DFT results

crystal  space group  system  functional  remark  result  expt.
cubic Au₃Cd  Pm3̄m  -  DFT-HSE06  -  DOS near E_F (about ±0.2 eV) 0.294 states/eV per atom  -
triclinic Mg₂BeHgZn₂Te₃S₃  P1  -  DFT-r2SCAN  -  density 4.814 g/cm3; mean NN distance 2.389 Å; lattice parameter along the a axis 5.847 Å; b 5.886 Å; unit-cell edge length c 9.107 Å; average distance between Te and its 4 nearest neighbours 2.676 Å  -
monoclinic Rb₂KInI₃Br  Pm  -  DFT-PBEsol  -  aggregate shear-wave velocity V_S 1.245 km/s; elastic-constant Debye temperature T_D 118.3 K  -
orthorhombic HfTi₃C₂N₂  Pmmm  -  rev-vdW-DF2  -  DOS near E_F (about ±0.2 eV) 0.290 states/eV per atom  -
tetragonal Nb₈Cu  I4/mmm  -  DFT-r2SCAN  -  volume per atom 17.4 Å³/atom  -
orthorhombic Be₄Se₃O  Amm2  -  DFT-PBEsol  -  harmonic mean of the directional hole effective masses 0.400 m_e  -
orthorhombic InAl₄P₃As₂  Imm2  biaxially strained by -1.2% in the (001) plane  DFT-PBEsol  without LO-TO splitting  highest-frequency Γ mode without LO–TO splitting 446 1/cm  -
rhombohedral HfSe₂  R3̄m  under an applied pressure of 0.5 GPa  r2SCAN+D3(BJ)  -  volume per atom 25.3 Å³/atom  -
TaNbCN  Pmm2  -  DFT-PBEsol  -  ΔH_f -0.81 eV atom⁻¹  -
tetragonal MgHgC₄N₄S₄  I4̄  -  r2SCAN+rVV10+SOC  doubtful: it relaxed to a cell whose proportions differ from the given one's by over 8%  ΔH_f -0.12 eV atom⁻¹  -
monoclinic Pb₅CdSe₆  C2/m  -  DFT-PBEsol  doubtful  conduction-band effective mass 0.17 m_e  -
tetragonal Hf₂V  P4/nmm  -  HSEsol  -  volume per atom 19.1 Å³/atom  -
monoclinic Ca₂Sb₂O₇  C2/m  -  DFT-PBEsol  -  aggregate shear-wave velocity V_S 2.658 km/s; elastic-constant Debye temperature T_D 352.3 K  -
hexagonal H₄NF  P6₃mc  -  DFT-PBEsol  -  elastic stiffness constant C33 44.71 GPa; elastic stiffness constant C44 5.21 GPa; VRH Poisson's ratio 0.417; v_L (polycrystal) 6.381 km/s; aggregate shear-wave velocity V_S 2.409 km/s; elastic-constant Debye temperature T_D 379.0 K  -
Ca2SiSe5  Cm  -  DFT-r2SCAN  -  bulk modulus B_0 34 GPa  -
orthorhombic Y₂Mn₂CoCuGe₄  C222  -  DFT-r2SCAN  -  ΔH_f -0.58 eV atom⁻¹  -
cubic KBaSb  F4̄3m  -  DFT-PBEsol  doubtful  harmonic mean of the directional hole effective masses 1.044 m_e  -
tetragonal RbAgCaH₄  I4mm  -  G0W0+BSE  -  E_b^exc of the direct-exciton ground state 0.808 eV; lowest bright exciton energy 3.136 eV; 589 nm refractive index with excitonic contributions included 2.203  -
rhombohedral Al₆Si₅  R3̄c  biaxially strained by -2.4% in the (0001) plane  r2SCAN+D3(BJ)-ATM  -  volume per atom 18.4 Å³/atom  -
orthorhombic Ta₃Mo  Immm  -  DFT-PBEsol  -  volume per atom 17.0 Å³/atom  -
CdZn4SeTe4  R3m  +2.4% biaxial strain in the (10-10) plane  PET-MAD-S 1.6 (machine-learned potential)  -  lowest q = 0 optical phonon frequency ν_opt (minus sign if imaginary) 26.89 1/cm  -
monoclinic Y₆AsPS₄  C2/m  -  optPBE-vdW  -  ΔH_f -2.04 eV atom⁻¹  -
orthorhombic Rb₂TlAsO₄  Imm2  -  DFT-PBEsol  -  lowest q = 0 optical phonon frequency ν_opt (minus sign if imaginary) 32.14 1/cm; ⟨ε_∞⟩ 3.451; mean long-wavelength refractive index 1.858  -
Ca2Sn2SbP  P4mm  -  DFT-PBEsol  -  electron-phonon resistivity at 300 K 31.5 μΩ cm  -
monoclinic CaGe₃S₄  Pm  biaxially strained by +2.4% in the (010) plane  DFT (LDA)  doubtful: the cells may differ in a second way, such as a distortion that only some of them made, so their differences needn't come from the stated change  energy difference ΔE with respect to the unstrained lattice 0.975 meV/atom  -
monoclinic MgPbCdO₂ICl  Cm  -  DFT-PBEsol  -  lowest q = 0 optical phonon frequency ν_opt (minus sign if imaginary) 44.58 1/cm; ⟨ε_∞⟩ 5.186; mean long-wavelength refractive index 2.277  -
orthorhombic SrPbSn₂O₆  Imm2  -  TASK  -  theoretical smallest valence-to-conduction band gap at the same k-point 3.553 eV  -
InTe  R3m  -1.5% biaxial strain in the (0001) plane  HSE06+D3(BJ)  -  theoretical energy gap 0.91 eV  unstrained InTe (tetragonal TlSe-type, I4/mcm): band gap = 0.4 eV (77 K, scanning tunnelling spectroscopy)
rhombohedral Ba₂SSe  R3m  -  WC  -  volume per atom 33.6 Å³/atom  -
monoclinic CdN₆  C2  -  DFT-PBEsol  -  ⟨ε_∞⟩ 3.453; mean long-wavelength refractive index 1.858  -
TiIrRhPt  Pmmm  +3% uniaxial strain along [100]  DFT-r2SCAN  -  lowest q = 0 optical phonon frequency ν_opt (minus sign if imaginary) 121.4 1/cm  -
tetragonal Ti₄IrCu  P4/mmm  -  DFT-HSE06  -  ΔH_f -0.47 eV atom⁻¹  -